Computed values

| compound | symmetry | case | experimental value | theory | computed energy band gap [eV] |
|---|---|---|---|---|---|
| cadmium(II) telluride | - | under an applied pressure of 6 GPa | CdTe (F-43m) at ambient pressure: band gap = 1.49 eV (300 K) | GLLB-SC | 1.89 |
| B1 rubidium hydride | - | - | band gap = 4.91 eV (powder, optical transmission) | PBE+D4 | 2.95 |
| B2NP | P3m1, No. 156 | +2.4% axial strain along [1-100] at fixed cross-section | - | GW (G₀W₀@PBE) | 1.18 |
| vacancy-ordered double perovskite WRb2Cl6 | - | - | - | LAK | 0.00 |
| Al2InBN4 | P-42m, No. 111 | uniaxial strain ε = +2% along [001] | - | PBE0@PBE | 3.98 |
| zinc-blende ZnS | F-43m | +3% biaxial strain in the (001) plane, other dimensions held | unstrained ZnS (zincblende, F-43m): band gap = 3.68 eV (300 K) | PBEsol | 1.78 |
| Al2BP3 | I-4m2, No. 119 | uniaxial strain ε = +0.5% along [100] | - | HSE06 | 1.56 |
| B2 CuPd | Pm-3m, No. 221 | biaxial ε_∥ = +3%, (110) plane | unstrained CuPd (Pm-3m): band gap = 0 eV (metallic, no gap) | PBE | 0.00 |
| CdCl2-type cadmium dibromide | - | +4.5% axial strain along [11-20] at fixed cross-section | unstrained CdBr2 (R-3m): band gap = 4.47 eV | HSE06@PBE | 3.66 |
| zinc-blende AlAs | F-43m | at 1 GPa | AlAs (zincblende, F-43m) at ambient pressure: band gap = 2.15 eV (300 K, indirect, excitonic gap, photoluminescence) | revPBE | 1.54 |
| rubidium platinum carbide Rb2PtC2 | P-3m1, No. 164 | +3% (0001) biaxial strain, out-of-plane dimension fixed | - | revPBE | 1.01 |
| delafossite copper aluminum dioxide | R-3m, No. 166 | - | - | HSE03 | 3.24 |
| otavite (cadmium(II) carbonate) | R-3c, No. 167 | - | - | HSE06 | 4.72 |
| intermetallic MoAl2 | P4/mmm, No. 123 | - | MoAl2 (phase not stated): band gap = 0 eV (metallic, no gap) | r2SCAN | 0.00 |
| 2H-SnS2 | P-3m1 | - | band gap = 2.2 eV (2H, indirect) | r2SCAN+D3(BJ) | 1.76 |
| fluorite-type barium dichloride | - | - | - | LDA | 5.37 |
| intermetallic W2RuPt | Pmm2, No. 25 | - | - | PBEsol | 0.00 |
| zinc-blende ZnO | - | uniaxial strain ε = +1.2% along [110] | unstrained ZnO (zinc blende, F-43m): band gap = 3.27 eV | HSE06@PBE | 2.42 |
| intermetallic TiWCuAl | F-43m, No. 216 | - | - | PBEsol | 0.00 |
| LaI2 | Fm-3m | - | LaI2 (I4/mmm): band gap = 0 eV (metallic, no gap) | PBE | 0.00 |
| Na2Te | Fm-3m | - | - | GW (G₀W₀@LDA) | 3.37 |
| ScGaAl2N4 | P-42m | +3.6% biaxial strain in the (001) plane, other dimensions held | - | HSE06 | 3.86 |
| gallium mononitride | - | under an applied pressure of 9 GPa | GaN (P63mc) at ambient pressure: band gap = 3.44 eV (direct) | GW (G₀W₀@PBE) | 3.43 |
| wurtzite cadmium(II) selenide | - | under an applied pressure of 3 GPa | CdSe (P63mc) at ambient pressure: band gap = 1.7 eV (300 K) | WC | 0.60 |